Computed values

Q: What does GGA-PBEsol give for In4Al3Sb7 [R3m]?
A: The volume is 32.2 Å³ per atom.

Q: What does r²SCAN give for Ge5Si2C [Cmm2] (at 4 GPa)?
A: The lowest optical phonon at the zone centre (negative if imaginary) is 92.40 cm⁻¹.

Q: What does PET-OMat-S+D3(BJ) (machine-learned potential) give for ZnBeTe₂ [Pmc2₁]?
A: The volume is 24.8 Å³ per atom.

Q: What does HSE give for ScLiK₂I₂Br₄ [I4/m] (biaxially strained by -0.75% in the (110) plane)?
A: The calculated band gap is 4.10 eV.

Task: estimate the GGA-PBEsol result for B3N2P [I-4m2] (+4.5% uniaxial strain along [100]) (remark: doubtful).
Answer: lattice thermal conductivity along the c axis at 300 K 83.92 W/(m K)

Task: estimate the HSE result for AgTlSe2 [R-3m] (+1.2% biaxial strain in the (11-20) plane).
Answer: lowest optical phonon at the zone centre (negative if imaginary) -69.73 cm⁻¹

Task: estimate the HSE result for Al₂Cu₃Ag₂ [C2/m] ([001] axis strained uniaxially by -2%).
Answer: density of states within about 0.2 eV of the Fermi level 0.238 states/eV per atom, energy relative to the unstrained cell 1.639 meV/atom and uniaxial stress, positive in tension -1.581 GPa

Q: What does DFT-LDA give for IrSbAs [P2₁/c] (remark: doubtful: it includes the strain energy of another functional's geometry)?
A: The energy of formation is -0.45 eV per atom.

Q: What does GGA-PBEsol give for Ni₂Cu₂AsP [P4mm]?
A: The Drude plasma energy (mean over directions) is 5.514 eV, the Drude plasma energy (in the basal plane) is 5.637 eV, the Drude plasma energy (along c) is 5.260 eV, the resistivity times mean free path, ρλ (mean over directions) is 8.008 10⁻¹⁶ Ω m², the resistivity times mean free path, ρλ (in the basal plane) is 7.564 10⁻¹⁶ Ω m² and the resistivity times mean free path, ρλ (along c) is 9.074 10⁻¹⁶ Ω m².

Q: What does r²SCAN give for ZrTa2 [Fd-3m]?
A: The lattice constant a is 7.851 Å, the density is 12.44 g/cm³ and the mean distance to the nearest neighbour is 2.936 Å.

Task: estimate the r²SCAN result for GaN (gallium nitride) [P4₂/mnm] (remark: without LO-TO splitting).
Answer: top optical phonon 750 cm⁻¹
When GaN (F-43m) is measured, the highest zone-centre phonon is 552 cm⁻¹.

Task: estimate the GGA-PBEsol result for In2Al2PAs3 [P-4m2] (+2% biaxial strain in the (110) plane).
Answer: volume 25.2 Å³ per atom